First-principles data

| compound | space group | system | theory | remark | result | observed |
|---|---|---|---|---|---|---|
| Nb3CrAl2C2 | P3m1 | - | PET-OMat-S (machine-learned potential) | - | Voigt–Reuss–Hill shear modulus 104.3 GPa; VRH-averaged elastic modulus E 257.0 GPa; C$_{11}$ 289.1 GPa; C$_{12}$ 82.52 GPa; C$_{13}$ 109.7 GPa; C$_{33}$ 254.6 GPa | - |
| SnSiGeO6 | P1 | - | r2SCAN | - | maximum first-shell Si–neighbour separation r$_{max}$ 1.638 Å | - |
| YInOS2 | P4/nmm | - | RS-DDH | - | theoretical smallest direct gap 2.325 eV | - |
| Sr2NiO3I | P4/nmm | - | PBEsol | - | magnetic moment 0.13 Bohr magnetons per atom | - |
| C$_{20}$H$_8$S$_2$ | P2$_1$/c | under 2 GPa pressure | HSE06+D3 | - | theoretical smallest direct gap 2.498 eV | - |
| Ag$_2$Al$_5$Cu$_2$Ir | Cm | - | HSE03 | - | mean atomic volume 15.7 A^3/atom | - |
| BrF$_6$Na | R-3m | - | PBEsol | doubtful | mean atomic volume 15.5 A^3/atom | - |
| fct CoPt | - | -0.5% uniaxial deformation along [001] | HSE06 | - | DOS near E$_F$ (about ±0.2 eV) 0.418 states/eV per atom; spin polarisation near the Fermi level -46.01 %; largest local magnetic moment (spin contribution) 2.351 Bohr magnetons | CoPt (P4/mmm): ordered moment = 1.7 μB (for Co, on a powder) |
| Cs$_2$F$_5$NaNbO | I4mm | -1% uniaxial deformation along [110] | r2SCAN | - | mean atomic volume 17.3 A^3/atom | - |
| FeTe$_4$Ti$_2$ | C2/m | - | PET-OMat-S (machine-learned potential) | without LO-TO splitting | ω$_{max}$(Γ) 247 1/cm | - |
| YPd5Se | P4/mmm | - | r2SCAN | - | DOS near E$_F$ (about ±0.2 eV) 0.470 states/eV per atom | - |
| 33R-CSi | - | (10-10) in-plane biaxial strain of +1.2% | HSE06 | - | theoretical smallest direct gap 4.125 eV | unstrained CSi (3C, F-43m): smallest direct gap = 6.0 eV (298 K) |
| SSn | P2$_1$/m | (001) in-plane biaxial strain of +2%, no out-of-plane cell relaxation | rev-vdW-DF2 | - | orientationally averaged effective hole mass (harmonic average) 0.173 m_0; strain energy per atom 5.507 meV/atom; average in-plane stress (σ$_{xx}$ + σ$_{yy}$)/2 (tensile > 0) 1.777 GPa | unstrained SSn (orthorhombic, Pnma): hole mass = 0.95 m_e (density-of-states) |
| Sc8AlInBi2N4 | Imm2 | +3% biaxial strain in the (001) plane, other dimensions held | PBEsol | - | DOS near E$_F$ (about ±0.4 eV) 0.511 states/eV per atom; strain energy per atom 22.14 meV/atom; average in-plane stress (σ$_{xx}$ + σ$_{yy}$)/2 (tensile > 0) 6.548 GPa | - |
| AgAuSSe$_2$Si | P2$_1$ | - | SG4 | doubtful: the cells may differ in a second way, such as a distortion that only some of them made, so their differences needn't come from the stated change | theoretical smallest direct gap 1.984 eV | - |
| MgPd$_2$Zr | P4/mmm | - | PET-MAD-S 1.6 (machine-learned potential) | - | min. optical phonon freq. at Γ (imag. as negative) 97.63 1/cm | - |
| CaNiPd | Imma | - | HSE06 | doubtful: it includes the strain energy of another functional's geometry | formation energy -0.43 eV atom⁻¹ | - |
| GaIn$_3$Se$_3$Te | Pm | ordered Pm structure with 39% unlike-atom pairs | rev-vdW-DF2 | - | formation energy -0.42 eV atom⁻¹ | - |
| Bi$_2$NPZn$_6$ | Fm-3m | - | PET-OMat-S (machine-learned potential) | without LO-TO splitting | ω$_{max}$(Γ) 308 1/cm | - |
| C$_6$H$_{28}$N$_6$S$_6$Ge$_2$ | P-1 | - | PBEsol | without LO-TO splitting | ω$_{max}$(Γ) 3277 1/cm | - |
| N$_2$Np | Fm-3m | - | PBEsol | - | unit-cell edge length a 5.165 Å; ρ$_{calc}$ 12.78 g/cm^3; ⟨d$_{NN}$⟩ 2.237 Å | a = 5.324 Å (298 K, diffraction) |
| Li3BiTe4 | I4/mmm | - | PBEsol | doubtful | DOS near E$_F$ (about ±0.2 eV) 0.844 states/eV per atom | - |
| C$_3$GaTi$_4$ MAX phase | - | - | PET-OMAD-S (machine-learned potential) | - | mean atomic volume 11.7 A^3/atom | - |
| AuBSe$_2$ | I-42d | - | PBEsol | - | formation energy 0.07 eV atom⁻¹ | - |